First-principles data

| Crystal | Space group | System | Theory | Mean atomic volume [Å3/atom] | experimental value |
|---|---|---|---|---|---|
| orthorhombic BaRa3O4 | Cmmm, #65 | - | r2SCAN+D4 | 23 | - |
| monoclinic Al4ScLuS8 | C2/m, #12 | - | r2SCAN | 20 | - |
| Ti2Se | P63/mmc | - | rev-vdW-DF2 | 17 | Ti2Se (Pnnm): volume 16.46 Å³/atom (diffraction) |
| tetragonal AgZnZrHf | P4mm, #99 | - | r2SCAN | 19 | - |
| orthorhombic CuIrHf | Cmcm, #63 | (010) biaxial strain, ε = -0.75% | PBEsol | 16 | - |
| trigonal S (sulfur) | P3221, #154 | - | HSE06+D3 | 27 | S (Fddd): volume 25.32 Å³/atom (diffraction) |
| monoclinic LiS8 | C2, #5 | - | AM05 | 22 | - |
| tetragonal AlBN2 | P-4m2, #115 | (110) biaxial strain, ε = +1.5% | r2SCAN | 8 | - |
| CaTi2Au3 | P4/mmm | - | PBEsol | 19 | - |
| trigonal Zn2MgO3 | P3m1, #156 | - | PET-OMAD-S (machine-learned potential) | 12 | - |
| Pt2CuB | Imma | - | PET-MAD-S 1.6 (machine-learned potential) | 13 | - |
| tetragonal PdPtHf4 | P4/mmm, #123 | - | r2SCAN+SOC | 19 | - |